First-principles data

r2SCAN gives Y3RhGa3 (Cmcm) a V/N of 21.4 Å³ per atom.
r2SCAN gives ordered Zr0.75Ti0.25Mn2 (P3m1) a V/N of 16.1 Å³ per atom.
r2SCAN predicts that Ti12Ge6Si6B (Pm) (spin-restricted) has a V/N of 15.0 Å³ per atom.
r2SCAN+rVV10 predicts that rhombohedral CdSnO3 has a V/N of 12.9 Å³ per atom.
r2SCAN predicts that BaRu4Sn6 (I-42m) has a V/N of 22.0 Å³ per atom.
r2SCAN predicts that Ba5SnIr4O18 (P1) has a V/N of 15.9 Å³ per atom.
r2SCAN predicts that Dy4NiRh3 (Pmmm) has a V/N of 19.4 Å³ per atom.
r2SCAN+rVV10 predicts that KZnAsO4 (I-4) has a V/N of 16.8 Å³ per atom.
r2SCAN predicts that Zr6FeAl2 (P-62m) has a V/N of 20.3 Å³ per atom. In experiments on Zr6FeAl2 (P-62m), the volume is 20.29 Å³/atom (diffraction).
r2SCAN predicts that tetragonal YC2 (I4/mmm) has a V/N of 13.9 Å³ per atom. Measurements on it find a volume of 13.95 Å³/atom (diffraction).
r2SCAN gives Zr2ZnSb3 (P-4m2) a V/N of 22.6 Å³ per atom.
r2SCAN predicts that V15AuC8 (Cm) has a V/N of 11.0 Å³ per atom.
r2SCAN+rVV10 gives BaSrNi (P21/m) a V/N of 40.4 Å³ per atom.
r2SCAN gives TiGe53 (F-43m) a V/N of 23.0 Å³ per atom.
r2SCAN predicts that NaYMgWO6 (P21) has a V/N of 11.4 Å³ per atom.
r2SCAN+rVV10 predicts that SiS2 (P21/c) has a V/N of 22.9 Å³ per atom. Experiment gives SiS2 (I-42d) a volume of 21.34 Å³/atom (diffraction).
r2SCAN+rVV10 gives Si3Te2Se (P-3m1) a V/N of 22.6 Å³ per atom.
r2SCAN+rVV10 gives Pb2TeS (R-3m) a V/N of 30.0 Å³ per atom.
r2SCAN gives Pr3Ni4Ge4 (Immm) a V/N of 18.8 Å³ per atom.
r2SCAN gives TbHf15Ti16Al16 (P-3m1) a V/N of 18.3 Å³ per atom.
r2SCAN predicts that ordered Cd0.25Zn0.75S (P-43m) has a V/N of 20.9 Å³ per atom.
r2SCAN predicts that CrRh5 (Cmmm) has a V/N of 13.6 Å³ per atom.
r2SCAN gives Hf2VFeAl2 (Cmcm) a V/N of 16.5 Å³ per atom.
r2SCAN predicts that Sc31GaO32(O2)16 (Cm) has a V/N of 10.5 Å³ per atom.